First-principles data

Ge1 Ir1 Pt1 Si1 (Pmc2$_1$, no. 26) / TPSS (remark: doubtful: it includes the strain energy of another functional's geometry) / E$_{form}$: -0.57 eV per atom
HfZr3Au8 (Immm) / DFT-PBEsol / incompressibility: 170 GPa
Pb$_2$CdSnTe$_4$ (lead cadmium tin telluride) (P2/m, no. 10) / DFT-r2SCAN / E$_{form}$: -0.41 eV per atom
intermetallic BaAg$_2$Sn (R$\bar{3}$m, no. 166) / DFT-r2SCAN / ρ$_{ph}$(300 K) in the ab plane: 24.28 μΩ cm / ρ$_c$ (phonon-limited, 300 K): 116.0 μΩ cm / electron-phonon interaction constant lambda: 0.473 / electronic mean free path at T = 300 K: 7.328 nm
intermetallic Mn$_2$FePt$_9$ (P$\bar{3}$m1, no. 164) / optB88-vdW / calculated electronic band gap: 0.00 eV
Mn2CoSn (F-43m) / WC (remark: doubtful: the run may have ended in a false, metastable or unconverged electronic or spin state) / net magnetization: 1.90 μB/atom; vs measured: saturation moment per atom = 0.745 μB (polycrystal, 5 K, SQUID)
SrCdAsI (R-3m) / rVV10 / volume: 33.1 Å^3/atom
Mo3Ir (Pm-3n), at 7.5 GPa / AM05 / mean density of states in a window of roughly ±0.2 eV centred on E$_F$: 1.060 states/eV per atom
In2SbGaAlAs5 (Cm), +4.5% uniaxial strain along [001], other dimensions held / DFT-PBEsol / lowest Γ-point phonon frequency excluding acoustic modes (imaginary reported as negative): 40.69 cm^-1
Mn3CrAl2B4 (Cm) / DFT (LDA) (remark: doubtful: it includes the strain energy of another functional's geometry) / formation energy referenced to the Cmmm phases of Mn$_2$AlB$_2$ and Cr$_2$AlB$_2$: -1.573 meV/atom
Al3 As2 Ga1 Sb2 (P3m1, no. 156), shear strain of +2.25% between the [0001] and [11$\bar{2}$0] directions / DFT-PBEsol / elastic strain energy: 1.043 meV/atom / tangential stress: 0.576 GPa
intermetallic WIr$_2$Cu (I4/mmm, no. 139) / r2SCAN+rVV10 / volume: 13.8 Å^3/atom
intermetallic Mo$_3$Cu$_2$Al$_3$ (P3m1, no. 156), using the Ta$_3$Cu$_2$Al$_3$ cell parameters / DFT-r2SCAN / average nearest-neighbor distance: 2.584 Å / mean radius of the first coordination shell around the molybdenum site: 2.871 Å
Mg$_3$VO$_4$ (magnesium vanadium oxide) (P2/c, no. 13), ε$_{biax}$ = -3.6% in the (100) plane / DFT-HSE06 / calculated electronic band gap: 3.74 eV
Al3 B1 P3 Sb1 (Amm2, no. 38) / evGW0@PBEsol / calculated minimum vertical band gap: 1.520 eV
K$_2$CaZn$_2$Te$_4$ (potassium calcium zinc telluride) (C2/m, no. 12) / DFT-r2SCAN (remark: without LO-TO splitting) / ω$_{max}$(Γ): 217 cm^-1